I2 Mo1 (Cmce) / vdW-DF2 / ΔH_f: -0.33 eV per atom; vs experiment: formation enthalpy = -105 kJ/mol
scheelite-type NaIO4 (I41/a) / B3LYP (remark: of the electrons alone, at long wavelengths) / index of refraction (n): 1.65 / n_max − n_min: 0.0359; vs experiment: refractive index = 1.743 (powder, at 589 nm, along c, grain immersion in white light)
CsCl-type IrAl / PET-OMat (a learned potential that was trained on PBE), at its own relaxed structure and not DFT's / ΔH_f: -0.95 eV per atom; vs experiment: formation enthalpy = -185 kJ/mol (give or take 0.018, by direct synthesis calorimetry)
Cl4 Zr1 (P2/c) / PBE / average volume per atom: 35.7 Å³ per atom; vs experiment: volume = 27.82 Å³/atom (diffraction)
Mg1 Se4 Sn1 Sr1 (Fdd2) / HSE06, corrected for spin-orbit coupling / calculated smallest valence-to-conduction band separation at the same k-point: 2.76 eV
half-Heusler DyNiSb / PBE+D3 / cell parameter a: 6.270 angstrom; vs experiment: a = 6.298 Å (MgAgAs type (half-Heusler))
C40 NbSi2 / r2SCAN0 / average volume per atom: 14.3 Å³ per atom; vs experiment: volume = 14.60 Å³/atom (diffraction)
ScSI (Pmmn) / rVV10 (remark: it relaxed far from the starting structure) / average volume per atom: 29.7 Å³ per atom